Simulation summary

* C$_4$H$_6$N$_2$O$_4$ (space group P-1), at 2 GPa: rVV10 volume per atom 8.1 Å³/atom [experiment: C4H6N2O4 (P-1) at ambient pressure: volume 9.08 Å³/atom (150 K, diffraction)]
* TaCoSi (space group Pnma): DFT-LDA volume per atom 12.7 Å³/atom
* Fe$_2$Zn$_3$Ge (space group P6$_3$/mmc): r2SCAN meta-GGA volume per atom 13.8 Å³/atom
* Li$_2$CdSTe (space group P3m1), ε$_{biax}$ = +4.5% in the (0001) plane: DFT (PBEsol) volume per atom 22.9 Å³/atom
* Pb$_3$SnS$_2$Se$_2$ (space group Pmm2): DFT (PBEsol) volume per atom 26.5 Å³/atom
* CN$_2$OTe$_2$ (space group P2$_1$2$_1$2$_1$): rev-vdW-DF2 volume per atom 19.6 Å³/atom
* LaSc6InN8 (space group C2/m): rSCAN volume per atom 12.5 Å³/atom
* CoSn$_4$ (space group P4/nbm): PET-MAD-S 1.6 (machine-learned potential) volume per atom 22.7 Å³/atom
* AuAg$_4$ (space group I4/mmm): HSE12s volume per atom 17.8 Å³/atom
* Al$_3$NbMo$_4$ (space group P4/mmm), ε$_{biax}$ = -0.5% in the (100) plane: DFT (PBEsol) volume per atom 15.4 Å³/atom
* AgHgAl$_2$O$_4$ (space group P-6m2): N12 volume per atom 11.4 Å³/atom
* BaSrTi2O6 (space group P4/mmm), -0.8% biaxial strain in the (001) plane: PET-OMat-S (machine-learned potential) volume per atom 12.6 Å³/atom